First-principles data

formula & space group & theory & result & lab value \\
\hline
B$_{2}$O$_{3}$ & C2 & a learned potential, on a structure that the potential relaxed and DFT didn't & equilibrium volume V$_{0}$ from ML force field relaxation only (no DFT relaxation) 11.21 Å3/atom; energy of formation ΔE$_{f}$ from a machine-learned interatomic potential at the geometry optimized with that potential rather than DFT -2.658 eV atom⁻¹; energy relative to competing phases from a machine-learning potential, on a geometry optimized with the potential but not with DFT 28 meV atom⁻¹ & B2O3 (P3121): volume 9.05 Å³/atom (diffraction); B2O3 (hexagonal, P3121): formation enthalpy -1273.5 kJ/mol, or -2.6398 eV/atom (298 K) \\
full-Heusler Co$_{2}$MnSn & - & DFT-PBE & largest atomic magnetic moment 3.15 μ_B; μ$_{0M}$ 1.09 T; absolute spin polarisation at the Fermi level 76 %; ferromagnetic stabilization energy relative to the lowest competing magnetic order 126 meV per magnetic atom & ordered moment 4 μB (L2_1, for Mn); Co2MnSn (Fm-3m): saturation magnetisation 0.993 T (298 K, effective magnetisation, includes small anisotropy contribution; 100 nm film, ferromagnetic resonance) \\
Na4InBr5 & I4/mmm & evGW0 & calculated E$_{g}$ 2.60 eV & - \\
BrPb$_{2}$Te$_{2}$Tl & I4/mmm & DFT-HSE06 & calculated direct gap E$_{g}$^dir 1.67 eV & - \\